{"compound": "delafossite ScCuO2", "space_group": "#166", "method": "HSE06", "volume [Å³ per atom]": 12.9, "experimental value": "volume = 12.75 Å³/atom (diffraction)"}
{"compound": "AlBi2Se4", "space_group": "R-3m", "method": "vdW-DF3-opt1", "volume [Å³ per atom]": 24.9}